{"formula": "Na3In", "sg": "I4/mmm", "case": "(100) surface, 9.7 Å film", "xc": "DFT-PBEsol", "remark": "doubtful", "DOS near E_F (about ±0.2 eV) [states/eV per atom]": 0.570}
{"formula": "HfZr2S6(11-20) surface", "sg": "P-3m1", "case": "9.3 Å slab", "xc": "DFT (LDA)", "theoretical energy band gap [eV]": 0.41}
{"formula": "vacancy-ordered double perovskite Cs2WCl6(110) surface", "case": "10.7 Å slab", "xc": "DFT-PBEsol", "work function Φ [eV]": 4.22}
{"formula": "LiSrSbS3", "sg": "P21/c", "case": "(010) surface, 12.4 Å film", "xc": "DFT-PBE", "theoretical energy band gap [eV]": 1.06}
{"formula": "Mg3Zn2O5", "sg": "R-3m", "case": "Sb_Mg (site 2 of 2), on 1 of 12 sublattice sites", "xc": "AM05", "remark": "doubtful: it includes the strain energy of another functional's geometry", "substitution energy [eV]": 7.50}
{"formula": "Ta2W4C5N", "sg": "Cm", "xc": "PET-OMat-S (machine-learned potential)", "bulk elastic modulus [GPa]": 351}
{"formula": "Ga3AlPSb3", "sg": "Cm", "case": "Ge substituting for Ga (next to 2 P and 2 Sb), 8.33% Ge", "xc": "DFT-PBE", "remark": "doubtful", "net spin magnetisation per cell [μ_B]": 0.122, "maximum local spin moment [μ_B]": 0.013}
{"formula": "ZrO2", "case": "(101)-cut slab, thickness ~15 Å, S replacing the outermost O atoms", "xc": "r2SCAN+D3(BJ)", "theoretical smallest direct gap [eV]": 2.580}
{"formula": "Nb2W2Mo(100) surface", "sg": "C2/m", "case": "13.2 Å slab", "xc": "DFT-PBE", "surface energy σ [J/m2]": 3.32}
{"formula": "HfZrC2", "sg": "R-3m", "case": "Y_Zr, biaxial ε_∥ = +1% in (0001) ({111} in cubic indices), 1/8 substitution", "xc": "DFT-r2SCAN", "substitution energy [eV]": 1.78}
{"formula": "CdZn4SSe4(100) surface", "sg": "Imm2", "case": "8.0 Å slab", "xc": "DFT-PBEsol", "surface energy σ [J/m2]": 0.40}
{"formula": "CoNiAl2(110) surface", "sg": "Pmm2", "case": "8.7 Å slab", "xc": "DFT-PBE", "surface energy σ [J/m2]": 1.33}
{"formula": "Cu4Zn2HfTiSe8", "sg": "C2", "xc": "revTPSS", "remark": "doubtful: it includes the strain energy of another functional's geometry", "Cu2ZnHfSe4–Cu2ZnTiSe4 mixing energy (I-4 endmembers as reference) [meV atom⁻¹]": 0.216}
{"formula": "Pd", "sg": "Fm-3m", "case": "(001) surface, 9.8 Å film", "xc": "DFT-PBE", "remark": "doubtful: it includes the strain energy of another functional's geometry", "surface energy σ [J/m2]": 1.55, "experiment": "Pd (fcc, Fm-3m): mean surface energy 2.1 J/m²"}
{"formula": "rhombohedral B4C", "case": "Si_B (next to 5 B and 1 C), 8.33% Si substitution", "xc": "WC", "theoretical largest eigenvalue gap in the neighborhood of the Fermi level [eV]": 1.375, "theoretical energy gap between occupied and unoccupied states [eV]": 0.000, "experiment": "undoped B4C (icosahedral, R-3m): band gap 2.0 eV"}
{"formula": "Ta4Mo2SiCN4", "sg": "Imm2", "xc": "DFT-PBE", "density [g/cm3]": 11.21, "mean nearest-neighbor separation [angstrom]": 2.089, "unit-cell parameter a [angstrom]": 5.890, "cell parameter along the b axis [angstrom]": 9.367, "unit cell dimension c [angstrom]": 5.433, "mean separation ⟨d⟩ between carbon and its 5 closest neighbors [angstrom]": 2.253}
{"formula": "ZnCd2Hg3S3Te3", "sg": "Cm", "case": "(010) surface, 19.5 Å film", "xc": "DFT-HSE06", "theoretical energy band gap [eV]": 0.89}
{"formula": "SrS", "case": "(110)-cut slab, thickness ~8 Å, Sn replacing the outermost Sr atoms", "xc": "DFT-PBEsol", "theoretical smallest direct gap [eV]": 1.036}
{"formula": "HfO2", "sg": "P42/nmc", "case": "(100) surface, 14.2 Å film", "xc": "DFT-PBEsol", "mean nearest-neighbor separation [angstrom]": 2.024, "film thickness t from the outermost nuclear positions [angstrom]": 13.01, "smallest interatomic separation [angstrom]": 1.988}
{"formula": "hexagonal ZnTiO3(0001) surface", "case": "9.2 Å slab", "xc": "MACE-MPA-0 (machine-learned potential)", "surface energy σ [J/m2]": 0.63}
{"formula": "TiSb2", "sg": "I4/mcm", "case": "(101) surface, 8.7 Å film", "xc": "DFT-r2SCAN", "DOS near E_F (about ±0.2 eV) [states/eV per atom]": 0.591}
{"formula": "RbAuI3", "sg": "C2/m", "xc": "optB88-vdW", "atomic volume [Å^3/atom]": 41.3, "experiment": "volume 40.85 Å³/atom (295 K, diffraction)"}
{"formula": "In2GaP2As(010) surface", "sg": "Imm2", "case": "6.1 Å slab", "xc": "HSE06@PBE", "EA [eV]": 4.29}
{"formula": "Al3P2As", "sg": "P3m1", "case": "Ge_Al (next to 4 P), on 1 of 12 sublattice sites", "xc": "DFT-PBEsol", "theoretical energy gap between occupied and unoccupied states [eV]": 0.000}